DFT results

Within DFT-r2SCAN, tetragonal Ag2AlFeS4 (space group I-4) is found to have a magnetic moment of 0.62 μB per atom. orthorhombic ordered Hf0.5Ti0.5I2.5Br0.5 (space group Amm2) (2/2 SL) was studied in DFT (LDA) (remark: doubtful: the k-mesh, or the interpolation on it, may be too coarse), where its magnetic moment equals 0.06 μB per atom. PtRhCo8 (space group P21/m) (2 + 2 superlattice) was studied in DFT-PBEsol, where its magnetic moment equals 1.44 μB per atom. monoclinic Co8FeAg (space group P2/m) (1/1 SL) was studied in DFT-r2SCAN, where its magnetic moment equals 1.75 μB per atom. rhombohedral KDyO2 (space group R-3m) was studied in DFT-PBEsol, where its magnetic moment equals 1.25 μB per atom. FeReAu2Ga4 (space group P2/m) (2 + 2 superlattice) was studied in DFT-PBEsol, where its magnetic moment equals 0.17 μB per atom. Measurements on CoNi (alloy, Fm-3m) find a saturation moment per atom of 1.235 μB (magnetic induction). tetragonal CoNi (space group P4/nmm) (4/4 SL) was studied in DFT-r2SCAN, where its magnetic moment equals 1.27 μB per atom. Within DFT-PBEsol, orthorhombic Au4TiCu (space group Amm2) (1/1 SL) is found to have a magnetic moment of 0.10 μB per atom. Within DFT-PBEsol, trigonal HfVS4 (space group P-3m1) is found to have a magnetic moment of 0.17 μB per atom. Within DFT-PBEsol, trigonal Rh6FeIr (space group P-3m1) (2/2 SL) is found to have a magnetic moment of 0.50 μB per atom. Co4Pt2Cu3Ni3 (space group Pmm2) (1 + 1 superlattice) was studied in TM, where its magnetic moment equals 0.80 μB per atom. As measured, FeCoRuGe (F-43m) has a saturation moment per atom of 1.25 μB (5 K, isothermal magnetisation). cubic FeCoRuGe (space group F-43m) (1/1 SL) was studied in BLYP, where its magnetic moment equals 1.14 μB per atom.